DFT results

Experimentally, undoped CuSbS2 (Pnma) has a band gap of 1.5 eV. With r²SCAN+rVV10, we obtain for Ni substituting for Cu (2-fold site) in CuSbS2 (P-1) (1 in 8) a theoretical widest gap near the Fermi level of 0.659 eV and a theoretical gap between filled and empty levels of 0.659 eV. With RS-DDH, we obtain for Cd4Sn5GeO16 (P-1) a theoretical widest gap near the Fermi level of 3.393 eV and a theoretical gap between filled and empty levels of 3.393 eV. Calculations on Cs6Pt3CP5 (P1) (middle pair) with B3LYP yield a theoretical widest gap near the Fermi level of 1.585 eV and a theoretical gap between filled and empty levels of 1.585 eV. With WC, we obtain for P substituting for O (site 3 of 3) in K2LiBO3 (P1) (1 of 18 replaced) a theoretical widest gap near the Fermi level of 2.191 eV and a theoretical gap between filled and empty levels of 0.876 eV. Calculations on neutral antisite Se on the Sb sublattice in SbSeCl (P2_1/m) (24-atom simulation cell) with DFT-LDA (remark: doubtful: the moment doesn't fit the electron count, so bands are partly filled on this k-mesh) yield a theoretical widest gap near the Fermi level of 0.242 eV and a theoretical gap between filled and empty levels of 0.000 eV. Experimentally, undoped LaVO4 (monoclinic monazite, P21/c) has a band gap of 3.4 eV (powder, 300 K, diffuse reflectance). With HSE, we obtain for Hf substituting for La in t-LaVO4 (1 of 8 replaced) a theoretical widest gap near the Fermi level of 4.298 eV and a theoretical gap between filled and empty levels of 0.000 eV. Calculations on Re substituting for Mo (site 4 of 4) in Mo4S7Te (P3m1) (1 in 12) with HSE06+D3(BJ) yield a theoretical widest gap near the Fermi level of 0.815 eV and a theoretical gap between filled and empty levels of 0.000 eV. With HSE, we obtain for K2YScTe4 (P2/m) a theoretical widest gap near the Fermi level of 1.795 eV and a theoretical gap between filled and empty levels of 1.795 eV. Calculations on Mg2CdHgSe4 (P3m1) with HISS yield a theoretical widest gap near the Fermi level of 1.735 eV and a theoretical gap between filled and empty levels of 1.735 eV. As measured, PdS (P42/m) has a band gap of 1.6 eV. With B3PW91, we obtain for vysotskite (PdS) (P4_2/m) a theoretical widest gap near the Fermi level of 1.158 eV and a theoretical gap between filled and empty levels of 1.158 eV. With HSE, we obtain for Bi substituting for Se (site 2 of 2) in Cd4Se3Te (P-4m2) (1 in 12) (remark: doubtful) a theoretical widest gap near the Fermi level of 0.403 eV, a net spin moment of the cell of 1 μB and a largest spin moment on one atom of 0.321 μB. Calculations on Ta substituting for W in W2OF8 (C2/m) (1 of 6 replaced) with HSE yield a theoretical widest gap near the Fermi level of 4.831 eV and a theoretical gap between filled and empty levels of 0.000 eV.